{"compound": "Bi2Cl9K3", "space_group": "P321", "method": "r2SCAN+rVV10", "volume [A^3/atom]": 32.3}
{"compound": "GaH4Na", "space_group": "P3_121", "method": "hybrid DFT (HSE06)", "theoretical minimum direct energy gap [eV]": 6.24}
{"compound": "GdYF6", "space_group": "P-1", "method": "DFT (r2SCAN)", "ΔH_f [eV atom⁻¹]": -4.43}
{"compound": "AlO6Sr2Ta", "space_group": "R-3", "method": "DFT-PBE", "bulk modulus [GPa]": 168}
{"compound": "F2OPu", "space_group": "P6_3/mmc", "method": "r2SCAN+rVV10", "theoretical bandgap energy [eV]": 0.74}
{"compound": "Se2W", "space_group": "P-6m2", "method": "hybrid DFT (HSE06)", "theoretical minimum direct energy gap [eV]": 2.01, "experiment": "Se2W (P63/mmc): smallest direct gap = 1.69 eV (0 K, reflectance of the A exciton)"}
{"compound": "Cl6ReV", "space_group": "P312", "method": "DFT-PBE", "μ_0M (PBE) [T]": 0.00}
{"compound": "BeFeP2V2", "space_group": "Pccm", "method": "r2SCAN+rVV10", "volume [A^3/atom]": 11.1}
{"compound": "FeTeZr", "space_group": "F-43m", "method": "hybrid DFT (HSE06)", "theoretical minimum direct energy gap [eV]": 2.57}
{"compound": "Cl5OP", "space_group": "Pc", "method": "r2SCAN+D4", "volume [A^3/atom]": 27.1}
{"compound": "CaMn2O4", "space_group": "I41/amd", "method": "r2SCAN+U", "volume [A^3/atom]": 12.4, "experiment": "CaMn2O4 (Pbcm): volume = 10.91 Å³/atom (300 K, diffraction)"}
{"compound": "KLiMoO4", "space_group": "P63", "method": "DFT (r2SCAN)", "volume [A^3/atom]": 17.2}